First-principles data

GGA-PBE predicts that AlGaIn2O6 (P-6m2, #187) (under +3% shear between [0001] and [11-20]) has a nearest-neighbor distance averaged over all atoms of 1.981 angstrom, a shortest bond length from Al to its first coordination sphere of 1.888 angstrom and a maximum first-shell Al–neighbour separation r_max of 1.922 angstrom. GGA-PBE predicts that Sr3Ba3K2 (R3m, #160) has a formation energy of 0.10 eV/atom. HSE06 hybrid DFT gives SnSi5Ge6 (Pmm2, #25) (remark: doubtful: the step to a band edge, which was taken from another method's bands, may not hold here) a calculated energy band gap of 0.74 eV. GGA-PBEsol predicts that ZnPbSSe (P3m1, #156) has an elastic stiffness constant C44 of -24.24 GPa. GGA-PBEsol gives Ru3Mo (P63/mmc, #194) a calculated energy band gap of 0.00 eV. DFT-LDA gives Ni7Ge2Si2 (P3m1, #156) a density of states within about 0.4 eV of the Fermi energy of 0.490 states/eV per atom. GGA-PBEsol gives MgAs2O6 (P42/mnm, #136) a minimum optical phonon frequency ω_min at the Γ point (imaginary modes negative) of 94.08 cm-1. rev-vdW-DF2 gives ZrSi2N4 (R3m) an average electron effective mass of 0.83 m0. GGA-PBEsol gives InSc4N5 (C2/m, #12) a hole effective mass mh* harmonically averaged over directions of 0.527 m0. MACE-MPA-0 (machine-learned potential) gives MnCdSe2 (R-3m, #166) (uniaxial [0001] strain of +0.75%) a strain energy Es of 0.254 meV per atom and a uniaxial stress (tension positive) of 0.492 GPa. rVV10 gives ReMoTe4 (P-6m2, #187) (at a pressure of 2 GPa) a magnetization M of 0.09 μB per atom. GGA-PBEsol gives MoZrO6 (Pmm2, #25) (-1% (100) biaxial strain) a volume of 15.2 A^3/atom. DFT-LDA predicts that ScYN2 (Cm, #8) (remark: doubtful: it includes the strain energy of another functional's geometry) has an energy relative to the C2/m ordering of -5.268 meV per atom. GGA-PBEsol predicts that monoclinic GaAlO3 (C2/m) (-2% biaxial strain in the (001) plane) has a calculated energy band gap of 3.50 eV. Measurements on GaAlO3 (alloy, R-3c) find a band gap of 6.45 eV (film, XPS energy-loss onset). PET-MAD-S 1.6 (machine-learned potential) gives Zn3Be2SeTe4 (Imm2, #44) a bulk modulus B of 53 GPa. HSE06@PBE predicts that Hf2YCsO6 (P4/mmm, #123) has a calculated smallest valence-to-conduction band gap at the same k-point of 5.048 eV. GGA-PBEsol predicts that NiCo4Rh (P3m1, #156) (uniaxial [1-100] strain of +0.75%) has an average Poisson strain of -0.205 %. rev-vdW-DF2 predicts that SnMn (P213, #198) has a volume of 16.8 A^3/atom. DFT-LDA gives CuGeSSe (Pm, #6) a volume of 18.4 A^3/atom. GGA-PBEsol predicts that W2NbTa (Pmmm, #47) has a density of states within about 0.2 eV of the Fermi energy of 0.715 states/eV per atom, an average band velocity magnitude at EF of 6.445 10⁵ m/s, a G_VRH of 82.05 GPa, a Young's modulus (Voigt–Reuss–Hill average) of 223.0 GPa, a Poisson's ratio (Hill) of 0.359 and a polycrystalline P-wave velocity of 4.803 km s⁻¹. WC gives SnHgPt6 (R-3m, #166) a density of states within about 0.2 eV of the Fermi energy of 0.521 states/eV per atom. GGA-PBEsol predicts that AlAu (R-3m, #166) has a volume of 16.5 A^3/atom. SCAN gives LaZn3Si2 (P6/mmm) (started as P6/mmm) (remark: doubtful: it includes the strain energy of another functional's geometry) a formation energy of -0.17 eV/atom. GGA-PBEsol predicts that Sr2HfPbO6 (Fm-3m) (at 1.5 GPa) (remark: doubtful) has a hole effective mass mh* harmonically averaged over directions of 1.203 m0.